Simulation summary

formula & space group & system & method & remark & result & expt. \\
\hline
Rb2CN2 & C2/m & B substituting for C, 1 in 7 & HSE & - & calculated largest gap near E_F 2.305 eV; calculated energy of the lowest unoccupied state relative to the highest occupied state 1.692 eV; net spin magnetic moment per cell 1 μB; maximum spin magnetic moment on a single atom 0.281 μB & - \\
MgGeSn₂O₆ & R3 & Bi at the Sn position (site 1 of 2), 1 of 8 replaced & HSE & - & calculated largest gap near E_F 2.333 eV; calculated energy of the lowest unoccupied state relative to the highest occupied state 0.000 eV; net spin magnetic moment per cell 1 μB; maximum spin magnetic moment on a single atom 0.121 μB & - \\
BaSr₅O₆ & C2/m & S at the O position (site 1 of 2), 1 of 18 replaced & GGA-PBEsol & - & calculated largest gap near E_F 2.608 eV; calculated energy of the lowest unoccupied state relative to the highest occupied state 2.608 eV & - \\
Rb₂Co₂NiS₄ & Fmmm & neutral Co vacancy, 36-site supercell & HSE & doubtful & calculated largest gap near E_F 1.389 eV & - \\
In2Ga4P5As & R3 & N substituting for P (next to 4 Ga), 1 in 10 & EV93 & - & calculated largest gap near E_F 0.317 eV; calculated energy of the lowest unoccupied state relative to the highest occupied state 0.317 eV & - \\
Cd₃ZnS₄ & Pm & Te at the S position (site 1 of 8), x_Te = 6.25% & r²SCAN & - & calculated largest gap near E_F 1.397 eV; calculated energy of the lowest unoccupied state relative to the highest occupied state 1.397 eV & - \\
Mg2SiO4 & I41/amd & As substituting for Mg, 1 in 8 & HSE & doubtful & calculated largest gap near E_F 1.704 eV & undoped Mg2SiO4 (forsterite, Pnma): band gap = 8.7 eV (300 K, normal-incidence specular reflectance) \\
cubic scandia & Ia3̄ & Y at the Sc position (site 2 of 2), 1 of 16 replaced & HSE & - & calculated largest gap near E_F 5.748 eV; calculated energy of the lowest unoccupied state relative to the highest occupied state 5.748 eV & undoped Sc2O3 (cubic, Ia-3): band gap = 6.0 eV \\
Mg₂Zn₂S₃Se & R3m & Ga at the Zn position (next to 4 S), 1 of 8 replaced & GGA-PBEsol & doubtful: the moment doesn't fit the electron count, so bands are partly filled on this k-mesh & calculated largest gap near E_F 1.218 eV; calculated energy of the lowest unoccupied state relative to the highest occupied state 0.000 eV & - \\
CaAl2O4 & P21/m & C substituting for O (site 3 of 4), 6.25% C & EV93 & doubtful & calculated largest gap near E_F 2.578 eV & - \\
chalcopyrite AgGaS2 & I-42d & Zn substituting for Ag, 25% Zn & AM05 & - & calculated largest gap near E_F 0.747 eV; calculated energy of the lowest unoccupied state relative to the highest occupied state 0.000 eV & undoped AgGaS2 (I-42d): band gap = 2.67 eV (powder, UV-visible diffuse reflectance) \\
cubic calcium metasilicate perovskite & Pm3̄m & Pb at the Ca position, x_Pb = 25% & mTASK & - & calculated largest gap near E_F 6.086 eV; calculated energy of the lowest unoccupied state relative to the highest occupied state 6.086 eV & - \\
InAlI₄ & P2₁/m & - & HSE & - & calculated largest gap near E_F 3.462 eV; calculated energy of the lowest unoccupied state relative to the highest occupied state 3.462 eV & - \\
SrYAgSTe₂ & Cmcm & neutral Y vacancy, 36-site supercell & r²SCAN & doubtful: the cell, or its vacuum, may be too small for this result & calculated largest gap near E_F 1.096 eV & - \\
Co₂MoSi₃ & R3m & - & GW (G₀W₀@r2SCAN) & - & calculated largest gap near E_F 0.560 eV; calculated energy of the lowest unoccupied state relative to the highest occupied state 0.560 eV & - \\
Cs₃PtH₅ & P4/mbm & Rb at the Cs position (14-fold site), 1 of 12 replaced & DFT-LDA & - & calculated largest gap near E_F 1.895 eV; calculated energy of the lowest unoccupied state relative to the highest occupied state 1.895 eV & - \\